DFT results

In$_{2}$ScAg$_{3}$Te$_{6}$ [C2, no. 5]
functional: r2SCAN0
computed lowest direct bandgap: 2.188 eV

GaAcSrO$_{4}$ [I4mm, no. 107]
functional: HISS+SOC
computed lowest direct bandgap: 5.582 eV

Al5PAsSb3 [Imm2], at 2 GPa
functional: HSE06 hybrid DFT
computed lowest direct bandgap: 1.525 eV

Te$_{2}$As$_{2}$S [R$\bar{3}$m, no. 166]
functional: HSE06+D3(BJ)
computed lowest direct bandgap: 0.917 eV

Zn$_{4}$HgSe$_{2}$Te$_{3}$ [R3m, no. 160], under uniaxial strain of +2.4% in the [11$\bar{2}$0] direction, other dimensions fixed
functional: GW (G0W0@r2SCAN)
computed lowest direct bandgap: 0.596 eV

ZnSrO$_{2}$ [R$\bar{3}$m, no. 166], (0001)-plane biaxial strain: +1.2%
functional: r2SCAN meta-GGA
computed lowest direct bandgap: 3.336 eV
experiment: ZnSrO2 (Pnma): band gap = 3.95 eV (nanostructure, optical absorption edge)

HfSn2S4Se2 [Cm], +2.4% biaxial strain in the (001) plane, other dimensions held
functional: PBEsol0
computed lowest direct bandgap: 2.051 eV

Ga$_{2}$S$_{3}$ [Pbcn, no. 60]
functional: DFT (PBEsol)
computed lowest direct bandgap: 0.757 eV
experiment: Ga2S3 (Cc): band gap = 3.4 eV